formula  space group  system  theory  result  experiment
Ti$_6$Al$_2$C  #225  -  r2SCAN  formation energy from the elements -0.5 eV per atom  -
Ca2PrSi4  Immm  -  r2SCAN, quasi-harmonic to first order  mean linear thermal expansion coefficient at 300 K from r2SCAN 13.4 ppm/K; mean linear CTE (300–1000 K, r2SCAN) 14.37 ppm/K; r2SCAN-calculated mean Grüneisen constant at 300 K 1.59; constant-volume thermal pressure coefficient at 300 K from the r2SCAN functional 2.70 MPa/K  -
NaC$_{10}$NF$_{14}$  #2  -  r2SCAN  atomic volume 12 A^3/atom  volume = 11.76 Å³/atom (100 K, diffraction)
LaCo$_2$B$_2$  #139  (001) facet, no spin  r2SCAN  surface formation energy 1.6 J/m2  -